Compound & Space group & Case & Theory & Computed energy gap [eV] & experimental value \\
\hline
orthorhombic HBO2 & P212121, no. 19 & - & HSE06 hybrid DFT & 8.96 & - \\
LiScTe2 & P3m1 & - & G0W0 with spin-orbit coupling & 1.76 & - \\
tetragonal BeIn2Si4As8 & I-4, no. 82 & - & HSE06 hybrid DFT & 1.46 & - \\
Sr(SCN)2 & C2/m & - & HSE06 hybrid DFT & 4.46 & - \\
monoclinic CaBiS2I & C2/m, no. 12 & - & DD-r2SCANH with spin-orbit coupling & 2.14 & - \\
rhombohedral NaAsP2Se3S3 & R3, no. 146 & - & HSE06 hybrid DFT & 2.21 & - \\
monoclinic Nb2V3Ga & Cm, no. 8 & - & r2SCAN meta-GGA & 0.00 & - \\
CsNa2BN2 & I4/mmm & - & HSE06 hybrid DFT & 3.57 & - \\
hexagonal NaPd2S3 & P63mc, no. 186 & - & HSE06 with spin-orbit coupling & 1.72 & - \\
Pt2TeI2 & I-4m2 & - & HSE06 hybrid DFT & 1.25 & - \\
rhombohedral PbUO2F6 & R-3, no. 148 & - & r2SCAN meta-GGA & 2.16 & - \\
rhombohedral Ba2BiTaO6 & - & - & HSE06 hybrid DFT & 3.62 & Ba2BiTaO6 (R-3): band gap 3.2 eV (film, 40 nm, optical absorption) \\
tetragonal Cd2TeI2 & I-4m2, no. 119 & start: r²SCAN & GW (G0W0@r2SCAN) & 2.96 & - \\
orthorhombic YAgS2 & Pnma, no. 62 & - & DD-r2SCANH with spin-orbit coupling & 3.56 & - \\
tetragonal PbCu2HgS4 & I-42m, no. 121 & - & HSE06 hybrid DFT & 0.00 & - \\
Cd(HCO2)2 & Imm2 & - & HSE06 hybrid DFT & 5.53 & - \\